Computed values

Within optB88-vdW, cubic PbTiO₃ is found to have a Poisson's ratio (Voigt–Reuss–Hill average) of 0.273, a longitudinal wave speed c_L in a polycrystal of 6.093 km s⁻¹, a S-wave velocity of the polycrystalline material of 3.405 km s⁻¹ and a θ_D^el of 485.2 K. As measured, PbTiO3 (phase not stated) has a Poisson's ratio of 0.2 (approximate, ceramic with PbTiO3 main phase). As measured, PbTiO3 (P4mm) has a Debye temperature of 337 K (polycrystal, calorimetric, specific heat).
Within DFT (PBE), TiPtSi (F4̄3m) is found to have a Poisson's ratio (Voigt–Reuss–Hill average) of 0.320, a longitudinal wave speed c_L in a polycrystal of 5.400 km s⁻¹, a S-wave velocity of the polycrystalline material of 2.781 km s⁻¹ and a θ_D^el of 359.6 K.
Within r2SCAN meta-GGA, AgVO₃ (Fd3̄m) (lattice fixed to that of AgSbO₃) is found to have a Poisson's ratio (Voigt–Reuss–Hill average) of 0.406, a longitudinal wave speed c_L in a polycrystal of 4.801 km s⁻¹, a S-wave velocity of the polycrystalline material of 1.910 km s⁻¹ and a θ_D^el of 269.9 K.
Sc₃PbC (Pm3̄m) was studied in DFT (PBEsol), where its Poisson's ratio (Voigt–Reuss–Hill average) equals 0.186, its longitudinal wave speed c_L in a polycrystal equals 5.815 km s⁻¹, its S-wave velocity of the polycrystalline material equals 3.611 km s⁻¹ and its θ_D^el equals 449.9 K.
Li₂TlAl (Fm3̄m) was studied in DFT (PBE), where its Poisson's ratio (Voigt–Reuss–Hill average) equals 0.280.
Within DFT (PBE), L12 Ni₃Si is found to have a Poisson's ratio (Voigt–Reuss–Hill average) of 0.287, a longitudinal wave speed c_L in a polycrystal of 6.689 km s⁻¹, a S-wave velocity of the polycrystalline material of 3.653 km s⁻¹ and a θ_D^el of 549.1 K.
Cs₄SnS₄ (P4̄3m) was studied in DFT (PBEsol), where its Poisson's ratio (Voigt–Reuss–Hill average) equals 0.295, its longitudinal wave speed c_L in a polycrystal equals 2.507 km s⁻¹, its S-wave velocity of the polycrystalline material equals 1.352 km s⁻¹ and its θ_D^el equals 135.0 K.
rock-salt LiBr (Fm3̄m) was studied in r2SCAN meta-GGA, where its Poisson's ratio (Voigt–Reuss–Hill average) equals 0.238, its longitudinal wave speed c_L in a polycrystal equals 3.699 km s⁻¹, its S-wave velocity of the polycrystalline material equals 2.169 km s⁻¹ and its θ_D^el equals 262.4 K. In experiments on it, the Poisson's ratio is 0.253 (rock salt, 295 K, Hill average of single-crystal elastic constants, ultrasonic pulse), the longitudinal speed of sound is 3.621 km/s (isotropic speed), the transverse speed of sound is 2.07 km/s (at 298 K) and the Debye temperature is 340 K.